Computed values

* Ge5Si9 (R3m): GFN1-xTB (tight binding) computed band gap 0.27 eV
* AlTaO4 (No. 7): MACE-MPA-0 (machine-learned potential) (remark: doubtful: it relaxed to a cell whose proportions differ from the given one's by over 8%) volume per atom 10.4 Å³ per atom; vs expt.: AlTaO4 (C2/m): volume = 11.73 Å³/atom (diffraction)
* YAuH2O4 (No. 6): PBE volume per atom 11.1 Å³ per atom
* CrMoB8 (C2/m), +3% biaxial strain in the (010) plane: PBE computed band gap 0.00 eV
* Pb2HfTiO6 (No. 123): PBE electron band mass 0.28 m₀
* Hf2SnS3Se3, 2D sheet, +3% biaxial strain in its plane: HSE06@PBE electron affinity (EA) 5.30 eV
* ZrSnS4, sheet: PBE ionisation energy 6.60 eV
* ZnTe (F-43m): WC computed direct gap Eg,dir 1.216 eV; vs expt.: band gap = 2.39 eV (2 K)
* Li2YBiS4 (No. 12): revPBE lowest zone-centre optic mode frequency (negative when imaginary) 68.50 1/cm
* rock-salt SnS (Fm-3m): r2SCAN aggregate compressional wave velocity VP 4.561 km s⁻¹, transverse elastic wave velocity in the polycrystal 2.556 km s⁻¹, Debye temperature derived from elastic moduli 291.7 K; vs expt.: SnS (Pnma): longitudinal speed of sound = 3715 m/s (ultrasonic pulse echo), transverse speed of sound = 1701 m/s (ultrasonic pulse echo); SnS (phase not stated): Debye temperature = 270 K (80 K)
* NaMgAs (P4/nmm), -2.25% biaxial strain in the (001) plane: PBE0 computed direct gap Eg,dir 2.516 eV
* HfWSi4 (F222): MACE-MPA-0 (machine-learned potential) bulk modulus B 187 GPa
* SnSiC2 (P-4m2): PBEsol computed band gap 1.05 eV
* K2Co2Ta4O13 (C2/m): PBE+U largest atomic spin magnetic moment 2.730 μB
* Sc2Se2Te, 2D sheet: PBEsol E_form -1.47 eV per atom
* ordered K1.5Li0.5O (No. 224): MACE-MPA-0 (machine-learned potential) volume per atom 20.2 Å³ per atom
* Co3Au (No. 221): PET-OMat-S (machine-learned potential) isotropic shear modulus μ (Hill approximation) 87.43 GPa, E_Hill 225.8 GPa, single-crystal elastic constant C11 257.0 GPa, single-crystal elastic constant C12 142.4 GPa, single-crystal elastic constant C44 116.1 GPa, Poisson's ratio (Voigt–Reuss–Hill average) 0.292
* In2AlN3 (No. 36), +2.25% biaxial strain in the (100) plane, other dimensions held: SevenNet-0 (machine-learned potential) strain energy 15.05 meV per atom, average in-plane normal stress (+ tensile, − compressive) 7.202 GPa
* Heusler Co2MnSi (Fm-3m): LDA total magnetic moment per atom 1.25 μB/atom; vs expt.: saturation moment per atom = 1.27 μB
* Cd (No. 166): SevenNet-l3i5 (machine-learned potential) single-crystal elastic constant C11 32.45 GPa, single-crystal elastic constant C12 34.18 GPa, single-crystal elastic constant C13 38.35 GPa, single-crystal elastic constant C33 54.23 GPa, single-crystal elastic constant C44 5.85 GPa
* B20 NiSi (No. 198), +0.8% biaxial strain in the (001) plane: PBE volume per atom 11.6 Å³ per atom; vs expt.: unstrained NiSi (Pnma): volume = 12.15 Å³/atom (diffraction)
* Ga2SeS, sheet, +4% biaxial strain in its plane: PBE+D3 (remark: without LO-TO splitting) top zone-centre optical mode 313 1/cm
* BaSrZr2O6 (No. 123): PBE0@PBE computed band gap 5.84 eV
* La4BiSb3 (No. 221): r2SCAN E_form -1.48 eV per atom